We ran PET-OMAD-S (machine-learned potential) on LiZnP [F-43m] (at 6 GPa) and found that its B0 is 91 GPa.

When ordered Mg0.5Zn0.5Ag [Fm-3m, cubic] is calculated with DFT-PBEsol, the B0 is 93 GPa.

We ran DFT-PBEsol on AlB2-type TaB2 [P6/mmm] and found that its B0 is 320 GPa. When it is measured, the bulk modulus is 336.3 GPa (AlB2-type hexagonal, powder, equation of state from high-pressure X-ray diffraction).

When NiH [Fm-3m] is calculated with DFT-PBEsol, the B0 is 223 GPa. When NiH (Fm-3m) is measured, the bulk modulus is 191 GPa (gamma2, fcc metal lattice with octahedral H (rocksalt), powder, 300 K, x-ray diffraction equation of state).

When AlB2-type niobium diboride is calculated with DFT-PBEsol, the B0 is 303 GPa.

When B1 lead telluride is calculated with DFT-PBEsol, the B0 is 45 GPa. As measured, it has a bulk modulus of 41 GPa (cubic, polycrystal, 293 K).

When AlGa2As2Sb [I-4m2, tetragonal] is calculated with PET-OMAD-S (machine-learned potential), the B0 is 58 GPa.

When C14 Mg2Sr [P63/mmc, hexagonal] is calculated with DFT-PBEsol, the B0 is 27 GPa.

When RhCuAl2 [P4/mmm] is calculated with DFT (r2SCAN), the B0 is 169 GPa.

When c-boron nitride is calculated with DFT-PBE, the B0 is 371 GPa. Experimentally, it has a bulk modulus of 377 GPa (synchrotron powder diffraction in a diamond anvil cell to 66 GPa).

When Al2ScN3 [P-3m1, trigonal] is calculated with DFT-PBEsol, the B0 is 240 GPa.

When Al5RhMoW [P4/mmm, tetragonal] is calculated with DFT-PBEsol, the B0 is 167 GPa.

We ran PET-OMAD-S (machine-learned potential) on ordered Sn0.25Si0.75O2 [Immm, orthorhombic] and found that its B0 is 252 GPa.

We ran DFT-PBEsol on ordered Cd0.5Hg0.5S [P-4m2, tetragonal] and found that its B0 is 61 GPa.

We ran PET-OMAD-S (machine-learned potential) on scandium monoselenide (ScSe) [P63/mmc, hexagonal] and found that its B0 is 82 GPa.

When TiTaC2 [R-3m] is calculated with DFT-PBEsol, the B0 is 302 GPa.